Calculated properties

With r2SCAN, we obtain for VCr3 [Immm] a density of states within about 0.2 eV of the Fermi energy of 0.499 states/eV per atom and a mean Fermi speed of 5.450 10⁵ m/s.
Calculations on delafossite PdCoO2 [R-3m] with r2SCAN+rVV10 yield a density of states within about 0.2 eV of the Fermi energy of 0.118 states/eV per atom, a ħω_p (directional average) of 3.827 eV, a basal-plane Drude plasma energy ħω_p of 4.684 eV, a ⟨ρλ⟩ (orientational average) of 23.14 10⁻¹⁶ Ω m², an in-plane ρ_0 × λ (⊥ c) of 15.45 10⁻¹⁶ Ω m² and a ρλ product along [001] of 5164 10⁻¹⁶ Ω m². When PdCoO2 (R-3m) is measured, the plasma energy is 0.285 eV (single crystal, along c, 295 K, polarized reflectance) and the plasma energy is 4.13 eV (in the basal plane, Drude-Lorentz fit to infrared conductivity).
Calculations on BaLaPt2Zn2 [P-3m1] with PBEsol+U (remark: doubtful) yield a density of states within about 0.2 eV of the Fermi energy of 0.571 states/eV per atom.
With SCAN+rVV10, we obtain for VNb2 [I4/mmm] (at the lattice parameters of VMo2) a density of states within about 0.2 eV of the Fermi energy of 1.323 states/eV per atom and a mean Fermi speed of 4.625 10⁵ m/s.